{"formula": "orthorhombic scandium indium nitride (Sc3In2N5)", "sg": "Immm, orthorhombic", "xc": "GGA-PBEsol", "calculated band gap [eV]": 1.08}
{"formula": "trigonal As3 B1 Ga2", "sg": "P3m1, trigonal", "xc": "AM05", "calculated band gap [eV]": 0.27}
{"formula": "D022 niobium trialuminide", "sg": "I4/mmm, tetragonal", "case": "sheared by +2.25% between the [110] and [001] axes", "xc": "GGA-PBE", "calculated band gap [eV]": 0.00, "experiment": "unstrained NbAl3 (tI8 (Al3Ti type), I4/mmm): band gap = 0 eV (a metal, no gap)"}
{"formula": "ilmenite-type lithium tantalate", "case": "sheared by +1.8% between the [11-20] and [0001] axes", "xc": "HSE06@PBE", "calculated band gap [eV]": 6.28, "experiment": "unstrained LiTaO3 (R3c): band gap = 4.7 eV"}
{"formula": "BaSr2Sn3O9", "sg": "P4/mmm", "xc": "r²SCAN", "calculated band gap [eV]": 1.90}
{"formula": "orthorhombic Ge1 O6 Si2", "sg": "C222, orthorhombic", "case": "+3.6% biaxial strain in (100), no Poisson relaxation", "xc": "r²SCAN", "calculated band gap [eV]": 4.81}
{"formula": "hexagonal tungsten molybdenum telluride (WMoTe4)", "sg": "P-6m2, hexagonal", "xc": "rev-vdW-DF2", "calculated band gap [eV]": 0.69}
{"formula": "pyrite-type zinc diselenide", "xc": "PBE+D3", "calculated band gap [eV]": 0.76}
{"formula": "cubic Nb-Ti-Mo compound NbTiMo2", "sg": "Fm-3m, cubic", "case": "in the NbWMo2 lattice", "xc": "GGA-PBE", "calculated band gap [eV]": 0.00}
{"formula": "tetragonal perovskite barium titanate", "xc": "PBEsol0", "calculated band gap [eV]": 3.91, "experiment": "band gap = 3.2 eV (undoped)"}
{"formula": "3R-tungsten disulfide", "sg": "R3m, rhombohedral", "case": "P = 1.5 GPa", "xc": "GW (G0W0 from PBEsol)", "calculated band gap [eV]": 1.17, "experiment": "WS2 (3R, R3m) at ambient pressure: optical gap = 2.07 eV"}
{"formula": "TiW2HfSi4", "sg": "Pmm2", "case": "+2.4% biaxial strain in the (001) plane", "xc": "r2SCAN+rVV10", "calculated band gap [eV]": 0.00}
{"formula": "rhombohedral indium aluminum antimonide (InAlSb2)", "sg": "R3m, rhombohedral", "case": "in the GaAlSb2 lattice", "xc": "HSE", "calculated band gap [eV]": 1.31}
{"formula": "wurtzite gallium arsenide", "xc": "PBE0@PBE", "calculated band gap [eV]": 1.48, "experiment": "GaAs (zincblende, F-43m): band gap = 1.42 eV (300 K, spectroscopic ellipsometry)"}
{"formula": "rhombohedral Ge1 Se2 Sn1", "sg": "R-3m, rhombohedral", "case": "(11-20) biaxial strain, ε = +3%", "xc": "revTPSS", "calculated band gap [eV]": 0.00}
{"formula": "rhombohedral cesium germanium chloride", "case": "+1.5% biaxial strain in (0001), no Poisson relaxation", "xc": "GW (G0W0 from LDA)", "calculated band gap [eV]": 3.97}